Computed values

Crystal & Symmetry & System & Functional & Remark & Result & measured \\
\hline
Hg$_{4}$Te$_{2}$SeS & Cm & constrained to the In$_{4}$Te$_{2}$SeS lattice & vdW-DF & - & mean electron effective mass 0.76 m_e & - \\
AgCrTe$_{2}$ & R3m & (0001)-plane biaxial strain: +3% & r²SCAN+rVV10 & - & largest spin moment on one atom 3.268 μB; energy relative to the unstrained cell 10.27 meV/atom; mean in-plane stress, positive in tension 2.018 GPa & - \\
GaAlP$_{2}$ & P3m1 & - & MS2 & - & lowest optical phonon at the zone centre (negative if imaginary) 92.59 cm⁻¹ & - \\
Zr2HfSe6 & I4/mmm & at 6 GPa & r²SCAN & - & lattice constant a 4.554 Å; lattice constant c 19.31 Å; density 6.922 g/cm³; mean distance to the nearest neighbour 2.783 Å; mean distance from the Se site to its 4 nearest neighbours 2.788 Å & - \\
NbNiSi & F-43m & - & r²SCAN & - & volume 15.0 Å³/atom & - \\
Hg$_{2}$Cd$_{2}$S$_{3}$Se & P3m1 & (11-20)-plane biaxial strain: -1% & SevenNet-0 (machine-learned potential) & - & volume 27.3 Å³/atom & - \\
molybdenum & Im-3m & (001)-plane biaxial strain: +1.6% & PBEsol & - & density of states within about 0.2 eV of the Fermi level 0.631 states/eV per atom; mean Fermi velocity 7.780 10⁵ m/s; energy relative to the unstrained cell 13.40 meV/atom; mean in-plane stress, positive in tension 8.379 GPa & - \\
anatase hafnium oxide & - & - & PBEsol & doubtful & energy relative to the fluorite structure -30.27 meV/atom & - \\
GaB$_{3}$SbAs$_{3}$ & Ima2 & Cm ordered phase, 42% dissimilar pairs & MACE-MPA-0 (machine-learned potential) & - & formation energy 0.20 eV/atom & - \\
Ag$_{9}$In$_{2}$Bi & P2/m & - & PBEsol & - & volume 18.4 Å³/atom & - \\
TaNb5N6 & R32 & at 9 GPa & PBE & - & lattice constant a 5.075 Å; lattice constant c 17.17 Å; density 9.489 g/cm³; mean distance to the nearest neighbour 2.209 Å; shortest distance from Nb to its first shell of neighbours 2.212 Å; longest distance from Nb to its first shell of neighbours 2.222 Å & - \\
GaAl$_{3}$As$_{4}$ & Cc & - & LDA & - & hole mass (harmonic mean over directions) 0.183 m_e & - \\
Rb$_{5}$CuSe$_{3}$ & P-62m & +3% biaxial (11-20) strain at constant perpendicular cell length & r²SCAN & - & mean electron effective mass 0.28 m_e & - \\
ZrGe$_{2}$WO$_{8}$ & Cmm2 & - & PBEsol & - & density 7.000 g/cm³; mean distance to the nearest neighbour 1.943 Å; lattice constant a 6.446 Å; lattice constant b 6.475 Å; lattice constant c 6.233 Å; mean distance from the Zr site to its 6 nearest neighbours 2.088 Å & - \\
Tl2Te5 & I4/m & - & PBE & - & volume 37.7 Å³/atom & - \\
PbGe3S4 & Pm & - & PBEsol & doubtful: it includes the strain energy of another functional's geometry & formation energy -0.35 eV/atom & - \\
zirconia & P4$_{2}$/nmc & +2% [110] uniaxial strain & PBEsol & - & mean transverse strain -0.370 % & - \\
InAlPSb & R3m & on the lattice of InAlAsSb & r²SCAN+rVV10 & - & calculated band gap 0.00 eV & - \\
LaPdFeGe2 & F222 & -1.6% biaxial strain in the (001) plane & PBE & - & density of states within about 0.4 eV of the Fermi level 0.764 states/eV per atom; largest spin moment on one atom 2.124 μB & - \\
LiCoF$_{4}$ & P2$_{1}$/c & -2% [100] uniaxial strain & RPBE & not the ground state & largest spin moment on one atom 3.104 μB & unstrained LiCoF4 (P21/c): ordered moment = 3.62 μB (for Co, 2 K, neutron powder diffraction) \\
zinc-blende AlAs & F-43m & - & LDA & - & mean electronic relative permittivity 9.564 & electronic permittivity = 8.48 (zincblende) \\
SnPb$_{4}$STe$_{4}$ & R3m & - & LDA & doubtful & mean electron effective mass 0.11 m_e & - \\
Ru$_{6}$PbGe & P-6m2 & - & r²SCAN & doubtful: it includes the strain energy of another functional's geometry & formation energy 0.36 eV/atom & - \\
Zn2MgWO6 & I4/m & - & PBE & without LO-TO splitting & highest zone-center phonon frequency 959 cm-1 & - \\
K2GeF6 & P-3m1 & -1% uniaxial strain along [0001] & r²SCAN & - & volume 13.9 Å³/atom & unstrained K2GeF6 (P-3m1): volume = 14.13 Å³/atom (diffraction) \\
Ti$_{2}$VCN$_{2}$ & P-3m1 & -1.6% [0001] uniaxial strain & PBE & doubtful & density of states within about 0.2 eV of the Fermi level 0.460 states/eV per atom; energy relative to the unstrained cell 3.234 meV/atom; uniaxial stress, positive in tension -6.790 GPa & - \\
IrPtSi$_{2}$ & P2$_{1}$/m & - & r²SCAN & - & density of states within about 0.2 eV of the Fermi level 0.126 states/eV per atom & - \\
VS2 & - & sheet & PBE & - & lattice constant a 3.186 Å; mean distance to the nearest neighbour 2.370 Å; height between the outermost atoms 2.990 Å & - \\
MnSnSe3 & R3 & -2% uniaxial strain along [0001] & HSE06 & - & calculated band gap 0.00 eV & - \\
Zn$_{2}$GeSe$_{3}$ & P3m1 & - & LDA & - & hole mass (harmonic mean over directions) 0.457 m_e & - \\
Sb2SSeTe & R3m & -0.75% biaxial strain in the (0001) plane & PET-MAD-S 1.6+D3(BJ) (machine-learned potential) & - & energy relative to the unstrained cell 0.735 meV/atom; mean in-plane stress, positive in tension -0.575 GPa & - \\
Sc$_{3}$C$_{2}$Br & P-3m1 & constrained to the Sc$_{3}$C$_{2}$Cl lattice & GW (G0W0@PBE) & - & calculated band gap 0.83 eV & - \\